## CdTi2 (I4/mmm), +1.6% biaxial strain in (001), no Poisson relaxation
vdW-DF-C09 results
average DOS within approximately ±0.2 eV of the Fermi level: 0.666 states/eV per atom
Fermi-surface average of v_F: 2.678 10⁵ m/s
strain energy per atom: 6.708 meV atom⁻¹
avg. in-plane stress (+ = tension): 3.663 GPa

## zinc-blende GaAs (F-43m), -3% biaxial strain in the (001) plane
PET-OMAD-S+D3(BJ) (machine-learned potential) results
V/N: 21.3 Å³ per atom
experiment: unstrained GaAs (F-43m): volume = 22.59 Å³/atom (diffraction)

## Ti2CGe MAX phase, -1.5% strain applied along the [0001] axis
DFT (PBEsol) results
V/N: 12.9 Å³ per atom

## InAg2Au (P3m1)
rVV10 results
theoretical energy band gap: 0.00 eV

## Sn2Si (I41/amd)
GFN1-xTB (tight binding) results
mixing energy relative to Sn and Si in the I41/amd structure: -141.1 meV atom⁻¹

## GeSiC2 (P-4m2)
AM05 results
theoretical direct band gap: 1.746 eV

## Ti3HfC4 (Pm-3m)
PET-OMAD-S (machine-learned potential) results
formation energy per atom: -0.89 eV/atom

## AlPtRuNb (P4mm)
r2SCAN meta-GGA results
average DOS within approximately ±0.2 eV of the Fermi level: 0.668 states/eV per atom
Fermi-surface average of v_F: 3.961 10⁵ m/s